Calculated properties

* SrSnS$_3$ (space group Pnma): HSE06@PBE theoretical band gap 1.37 eV
* HfZrGe$_2$Se$_8$ (space group C222): r²SCAN density 5.263 g/cm³, mean distance to the nearest neighbour 2.553 Å, lattice constant a 7.310 Å, lattice constant b 12.36 Å, lattice constant c 7.310 Å, mean distance from the Ge site to its 6 nearest neighbours 2.579 Å
* TaWMo$_2$Si$_8$ (space group I$\bar{4}$m2): PET-OMAD-S (machine-learned potential) shear modulus (Hill average) 150.6 GPa, Young's modulus (Hill average) 360.2 GPa, elastic constant C11 406.2 GPa, elastic constant C12 61.21 GPa, elastic constant C13 101.0 GPa, elastic constant C33 445.3 GPa
* Zr$_2$Pt$_3$S$_2$Se$_8$ (space group P$\bar{3}$m1), +3.6% uniaxial strain parallel to [11$\bar{2}$0]: optB88-vdW theoretical band gap 0.00 eV
* Co$_2$Fe$_2$Ni (space group I4mm): MEAM (force field) lowest optical phonon at the zone centre (negative if imaginary) 114.5 cm⁻¹
* LiNbO3 (space group P21/c): PET-OMAD-S (machine-learned potential) volume 12.0 Å³ per atom [experiment: LiNbO3 (R3c): volume = 10.62 Å³/atom (293 K, diffraction)]
* germanium selenide (space group P6$_3$/mmc): SCAN (remark: doubtful: it includes the strain energy of another functional's geometry) energy of formation -0.09 eV per atom [experiment: GeSe (Pnma): formation enthalpy = -50.3 kJ/mol (298.15 K, fluorine combustion calorimetry)]
* HfTaNbN$_3$ (space group Cm): MACE-MPA-0 (machine-learned potential) volume 11.1 Å³ per atom
* FeGa3 (space group P42/mnm), -1% biaxial strain in the (001) plane: r²SCAN volume 15.4 Å³ per atom [experiment: unstrained FeGa3 (P42/mnm): volume = 16.12 Å³/atom (diffraction)]
* HfSiC$_2$ (space group P6$_3$mc): MACE-MPA-0 (machine-learned potential) (remark: doubtful: it relaxed to a cell whose proportions differ from the given one's by over 8%) shear modulus (Hill average) 49.84 GPa, Young's modulus (Hill average) 135.0 GPa, elastic constant C11 250.7 GPa, elastic constant C12 161.2 GPa, elastic constant C13 95.87 GPa, elastic constant C33 208.4 GPa
* H$_{12}$CuPbN$_2$O$_6$ (space group P$\bar{1}$): rev-vdW-DF2 volume 8.1 Å³ per atom
* Sn$_9$Si$_7$ (space group Cmm2), biaxial ε$_∥$ = -0.8%, (001) plane: GGA-PBEsol lattice constant a 8.471 Å, lattice constant b 8.474 Å, lattice constant c 12.22 Å, density 4.790 g/cm³, mean distance to the nearest neighbour 2.553 Å, shortest distance from Sn to its first shell of neighbours 2.573 Å